DFT results

At the r2SCAN+rVV10 level, ordered ZrI1.5Br0.5 (Pmn2_1) shows a bulk modulus of 27 GPa.
At the diffusion Monte Carlo on cohesion (with LDA's fixed nodes, against r2SCAN) level, BeSrO2 (I-42d) shows a correction by diffusion Monte Carlo to the cohesive energy of -0.14 eV per atom.
At the GGA-PBEsol level, FeS (P4/nmm) shows a shear modulus of 25 GPa and a Young's modulus of 63 GPa.
When MgFe2O4 (alloy, Fd-3m) is measured, the bulk modulus is 176.3 GPa (ultrasonics at 300 MPa). According to r²SCAN, MgFe2O4 (I-43d) has a bulk modulus of 80 GPa.
At the r²SCAN level, Ni4Co2Si3 (Pnma) (remark: the magnetic order is undecided) shows a net moment of 0.1 μB per atom.
At the r²SCAN level, the (0001) face of Na6K2RbSb3 (P-3m1) shows an ionization potential of 1.9 eV.
In experiments on Be2SiO4 (R-3), the band gap is 8.5 eV (single crystal, 300 K, estimate from VUV reflection and luminescence excitation spectra). At the r²SCAN level, Be2SiO4 (I-4) shows a theoretical band gap of 6.9 eV.
At the r²SCAN level, Mn2Y2O3Se2 (I4/mmm) shows an energy of formation of -2.5 eV per atom.
According to r²SCAN, GaIn2MnTi4 (P4/mmm) has a density of 6.51 g/cm³, a cohesive energy of 4.02 eV/atom and a states at Fermi level of 0.285 per eV per atom.
At the r²SCAN level, TaSiO4 (Pnma) shows an energy of formation of -2.9 eV per atom.
At the r²SCAN level, CaCo3Cu5 (P6/mmm) (remark: the magnetic order is undecided) shows a net moment of 0.6 μB per atom.
At the r2SCAN+rVV10 level, Sc2Mg2Te5 (P-1) shows a theoretical band gap of 0.9 eV.